When In2 La1 Ni1 in #63 is calculated with r²SCAN, the theoretical bandgap energy is 0.00 eV.

When Ba2 N1 in #166 is calculated with r2SCAN+rVV10, the magnetization M is 0.00 μB/atom.

When Cs2ZrF6 in P-3m1 is calculated with r²SCAN, the density ρ is 4.43 g cm⁻³, the energy above the convex hull of competing phases is -52 meV per atom and the cohesive energy per atom is 5.06 eV/atom.

We ran r2SCAN+rVV10 on Bi2 Hf1 O4 Se1 in #7 and found that its ΔEf is -1.58 eV/atom.

When K5AuO2I2 in I4/mmm is calculated with r²SCAN, the ΔEf is -1.35 eV/atom.

When Be1 Sc1 Si1 in #189 is calculated with r²SCAN, the shear modulus is 48 GPa and the Young modulus is 124 GPa.

When Ag2 Eu1 Se4 Si1 in #23 is calculated with r2SCAN+rVV10, the density ρ is 6.13 g cm⁻³, the energy above the convex hull of competing phases is 1 meV per atom and the cohesive energy per atom is 3.88 eV/atom.

We ran r²SCAN on O4 Tc1 Zn2 in #44 and found that its Debye average elastic wave velocity (vm) is 3.43 km s⁻¹, its maximum sound velocity over all directions is 6.59 km s⁻¹, its minimum sound velocity over all directions is 2.35 km s⁻¹, its polycrystalline specific acoustic impedance ρv_L is 39.7 MRayl and its amorphous limit of the lattice thermal conductivity at room temperature from the Cahill model is 1.17 W m-1 K-1.

When Co3 Cu1 S4 in #121 is calculated with r2SCANh, the magnetization M is 0.25 μB/atom.

We ran PBE on Ag2 K2 Se4 Sn1 in #13 and found that its magnetization M is 0.00 μB/atom.

When O1 P4 S3 in #160 is calculated with r2SCAN+D4, the cell volume per atom is 22.4 Å3/atom.

When Br9 Cs3 V2 in #164 is calculated with r2SCAN+U+rVV10, the theoretical Eg (direct) is 1.43 eV.

We ran r²SCAN on Bi1 F6 Rb1 in #148 and found that its theoretical Eg (direct) is 3.95 eV.

When Cr1 N2 Na1 in #122 is calculated with r²SCAN, the ΔEf is -0.50 eV/atom.

In the lab, Lu2CoMnO6 (P21/c) shows a saturation moment per atom of 0.6 μB (monoclinic double perovskite, ceramic, in a saturating field, 0.5 K, pulsed-field extraction magnetometry). We ran r2SCAN+U on double perovskite Lu₂CoMnO₆ and found that its magnetization M is 0.60 μB/atom.

When As1 Co1 Mn1 in #62 is calculated with r²SCAN, the highest magnetic moment on any atom is 3.76 μ_B and the volume magnetization μ0M is 1.25 T.